Simulation summary

monoclinic CdSbO2F [P2_1/m] by DD-r2SCANH → theoretical direct band gap 3.967 eV
SeO2 [P42/mbc], +4.5% shear strain between [110] and [001] by B3LYP → theoretical direct band gap 5.608 eV, median photon energy hν for optical transitions 8.941 eV
rhombohedral Zn2LaBiO6 [R-3], +1.8% shear strain between [11-20] and [1-100] by DFT-HSE06 → theoretical direct band gap 3.443 eV, strain energy Es 0.870 meV atom⁻¹, τ 1.085 GPa
hexagonal KSnAs [P6_3mc], -1% biaxial strain in the (10-10) plane by DFT-PBEsol → theoretical direct band gap 0.460 eV
C5H10N2O5 [C2/c] by HSE06+D3(BJ) → theoretical direct band gap 6.412 eV
monoclinic TiPtS3Se [Pm] by SCAN+rVV10 → theoretical direct band gap 1.074 eV
monoclinic In3Ga4AlP8 [Pm] by DFT-HSE06 → theoretical direct band gap 1.703 eV, median photon energy hν for optical transitions 5.171 eV
antiferrodistortive SrTiO3 by PBE0 → theoretical direct band gap 4.200 eV; vs experimental value: band gap 3.2 eV (single crystal, 4.2 K, spectroscopic ellipsometry)
tetragonal TlAlPo2 [I4/mcm], +4.5% biaxial strain in the (001) plane, other dimensions held by HSEsol → theoretical direct band gap 0.602 eV, median photon energy hν for optical transitions 3.412 eV
triclinic C14H14N4O4 [P-1], +1.5% biaxial strain in the (001) plane by HSE06+D3(BJ) → theoretical direct band gap 3.149 eV
monoclinic SnH4 [C2/c] by DD-r2SCANH → theoretical direct band gap 8.023 eV
tetragonal CuGaSnSe4 [I-4] by DFT-HSE06 → theoretical direct band gap 1.583 eV, hole effective mass mh* harmonically averaged over directions 0.416 m0